{"formula": "monoclinic ordered Ga0.5Al0.5Sb", "sg": "Cm", "xc": "RPBE", "remark": "doubtful", "mean electron mass [electron masses]": 0.04}
{"formula": "stannite Cu2CoSnS4", "xc": "DFT (LDA)", "remark": "doubtful", "energy of formation [eV per atom]": -0.44}
{"formula": "Ti3NbN4", "sg": "P4/mmm", "case": "+2.4% uniaxial strain along [110]", "xc": "DFT-PBE", "lattice constant a [Å]": 3.072, "lattice constant c [Å]": 8.556, "density [g/cm³]": 6.018, "mean distance to the nearest neighbour [Å]": 2.108, "shortest distance from N to its first shell of neighbours [Å]": 2.095, "longest distance from N to its first shell of neighbours [Å]": 2.202}
{"formula": "Pb2NbTiO6", "sg": "P4/mmm", "case": "+1% uniaxial strain along [110]", "xc": "DFT-PBE", "density of states within about 0.2 eV of the Fermi level [states/eV per atom]": 0.255, "largest spin moment on one atom [μB]": 0.059, "energy relative to the unstrained cell [meV/atom]": 0.619, "uniaxial stress, positive in tension [GPa]": 1.661}
{"formula": "orthorhombic BaSrZr2O6", "sg": "Imm2", "case": "under 8 GPa pressure", "xc": "rigid-ion Morse (force field)", "volume [Å³ per atom]": 13.9}
{"formula": "tetragonal LiMg6MnO8", "sg": "P4/mmm", "case": "(100) biaxial strain, ε = +2%", "xc": "PET-OMat-S (machine-learned potential)", "energy relative to the unstrained cell [meV/atom]": 6.106, "mean in-plane stress, positive in tension [GPa]": 4.789}
{"formula": "InGa3O6", "sg": "R-3", "xc": "DFT-HSE06", "computed smallest direct gap [eV]": 3.538, "experiment": "In0.5Ga1.5O3 (alloy, monoclinic beta-Ga2O3 type (dominant), C2/m): band gap 4.55 eV (film)"}
{"formula": "rhombohedral Ti2NbTa2C5", "sg": "R3m", "case": "-2% [1-100] uniaxial strain", "xc": "DFT (LDA)", "density of states within about 0.2 eV of the Fermi level [states/eV per atom]": 0.292, "energy relative to the unstrained cell [meV/atom]": 6.817, "uniaxial stress, positive in tension [GPa]": -10.77}
{"formula": "monoclinic Ti5Te2Se2", "sg": "C2/m", "case": "(100) biaxial strain, ε = -3.6%", "xc": "DFT-PBEsol", "lattice constant a [Å]": 13.81, "lattice constant b [Å]": 3.412, "lattice constant c [Å]": 9.204, "density [g/cm³]": 6.654, "mean distance to the nearest neighbour [Å]": 2.588, "shortest distance from Te to its first shell of neighbours [Å]": 2.728}
{"formula": "orthorhombic TaVO5", "sg": "Pnma", "case": "(001) plane strained biaxially by -3.6%, remaining dimensions unchanged", "xc": "DFT-r2SCAN", "mean electron mass [electron masses]": 0.70}
{"formula": "tetragonal ordered Cd0.2Hg0.8Te", "sg": "I-4m2", "case": "(100) biaxial strain, ε = +0.75%", "xc": "DFT-PBE", "lattice constant c [Å]": 33.29, "density [g/cm³]": 6.952, "mean distance to the nearest neighbour [Å]": 2.884, "shortest distance from Cd to its first shell of neighbours [Å]": 2.876, "longest distance from Cd to its first shell of neighbours [Å]": 2.883, "strain normal to the (100) plane [%]": -0.642}
{"formula": "ScIn2GaO6", "sg": "R3", "case": "-3.6% biaxial strain in the (0001) plane", "xc": "DFT-HSE06", "computed smallest direct gap [eV]": 4.069}